First-principles data

## Sn₃GeSe₄ (Pm, monoclinic)
r2SCAN+rVV10 results
shortest bond length from Se to its first coordination sphere: 2.544 Å
distance from Se to its farthest first-shell neighbor: 2.789 Å

## AuZrGe (P6̄m2, hexagonal)
r²SCAN results
E_f: -0.54 eV per atom

## ZnHg₂PbTe₄ (P4̄m2, tetragonal)
r²SCAN results
conduction-band effective mass: 0.16 m0

## Co₄MoHf (F4̄3m, cubic)
r2SCAN+rVV10 results
remark: doubtful: a missing or small moment may come from starting with too little spin, or none
E_f: 0.05 eV per atom

## SnZr₂HfC₄ (P3m1, trigonal)
PBEsol results
hole effective mass (harmonic mean over directions): 1.121 m0
G_VRH: 47.26 GPa
Hill Young's modulus EH: 128.3 GPa
elastic stiffness c11: 225.1 GPa
elastic stiffness c12: 121.6 GPa

## CaYB4 (P6/mmm), on the lattice of CaScB4
rev-vdW-DF2 results
DOS within ~0.2 eV of EF: 0.272 states/eV per atom

## chalcopyrite LiInTe2 (I-42d), +0.8% biaxial strain in the (110) plane
PBEsol results
E_strain: 0.571 meV/atom
⟨σ∥⟩ (tension positive): 0.354 GPa

## SiGe₉ (I4̄m2, tetragonal), +1.6% uniaxial strain along [110]
PET-OMAD-S (machine-learned potential) results
E_strain: 1.461 meV/atom
uniaxial stress (tension positive): 1.309 GPa

## NiCrP (P6̄2m, hexagonal)
TPSS results
net spin moment: 0.92 μB/atom
experimental value: NiCrP (Pnma): net moment 0.272 μB/atom (with 9.7% by weight of a second NiCrP phase, at 4.2 K, from an Arrott plot of magnetisation, on a polycrystal)

## AlGaIn₂Sb₄ (I4̄, tetragonal)
PET-OMat-S+D3(BJ) (machine-learned potential) results
bulk modulus: 46 GPa

## TiRbKF₄Cl₂ (Cm, monoclinic)
SevenNet-0+D3(BJ) (machine-learned potential) results
E_f: -2.84 eV per atom

## ZnSnTe2 (R-3m)
r²SCAN results
calculated Eg: 0.00 eV

## Hg₅Mg₂S₇ (R3m, rhombohedral), +1.5% shear strain between [0001] and [1-100]
PBEsol results
remark: without LO-TO splitting
ω_max(Γ): 357 cm-1

## Li₄SrP₂ (R3̄m, rhombohedral)
HSE06 results
volume per atom: 17.6 Å3/atom

## TiRuFeGe (F-43m), +1.5% uniaxial strain along [001]
TASK results
calculated Eg (direct): 0.281 eV

## Na₂CsI₃ (P3̄m1, trigonal)
LDA results
volume per atom: 36.2 Å3/atom

## NbTaS3Te (P3m1), on the lattice of NbVS3Te
optB88-vdW results
calculated Eg: 0.00 eV

## SbTe (I4/mmm, tetragonal)
LDA results
minimum optical phonon frequency ω_min at the Γ point (imaginary modes negative): 60.95 cm-1

## SnThK₂Se₃S (Pm, monoclinic)
PBEsol results
bulk modulus: 36 GPa

## Al3NP2 (Imm2)
r²SCAN results
hole effective mass (harmonic mean over directions): 0.496 m0
G_VRH: 66.49 GPa
Hill Young's modulus EH: 167.1 GPa
Poisson's ratio (Hill): 0.257
Vickers hardness (empirical model): 10.04 GPa

## Sr₂KO₆I (R3̄, rhombohedral)
PBEsol results
remark: without LO-TO splitting
ω_max(Γ): 696 cm-1

## Sn₆Si₃Ge (R3m, rhombohedral), at 3 GPa
PBE0 results
volume per atom: 27.5 Å3/atom

## AgHf₂ (I4/mmm, tetragonal)
HISS results
DOS within ~0.2 eV of EF: 0.266 states/eV per atom
⟨vF⟩: 6.429 10⁵ m/s

## SnPb₃MgSe₅ (R3m, rhombohedral)
r²SCAN results
ρ: 7.063 g/cm³
mean nearest-neighbor separation: 2.976 Å
lattice constant a: 4.239 Å
lattice constant c: 52.55 Å
average Se-site bond length (6 nearest neighbors): 3.013 Å

## Fe₄LaCa₃C₄ (I4mm, tetragonal), -1.5% biaxial strain in the (100) plane, other dimensions held
r²SCAN results
remark: without LO-TO splitting
ω_max(Γ): 639 cm-1

## NbTiCAs (P6₃mc, hexagonal)
r2SCAN-L results
volume per atom: 13.9 Å3/atom

## Zn₃Pt (P6̄m2, hexagonal)
MACE-MPA-0 (machine-learned potential) results
remark: without LO-TO splitting
ω_max(Γ): 178 cm-1

## ZnMgLi₂As₂ (P4̄m2, tetragonal)
PBEsol results
Debye temperature (elastic): 401.3 K

## Ga₄Ta₄Sc₃Hf (I4mm, tetragonal), -4.5% uniaxial strain along [100], other dimensions held
LDA results
DOS within ~0.4 eV of EF: 0.780 states/eV per atom

## Ta₄SiCN₂ (Pmm2, orthorhombic)
HISS results
volume per atom: 12.2 Å3/atom

## BaSrZnAs2 (Cmc21)
PBEsol results
conduction-band effective mass: 0.12 m0

## Cs2AgBiBr6 (Fm-3m), at 2 GPa
PBEsol results
calculated Eg (direct): 2.243 eV
experimental value: Cs2AgBiBr6 (Fm-3m): smallest direct gap 2.5 eV (film, optical absorption)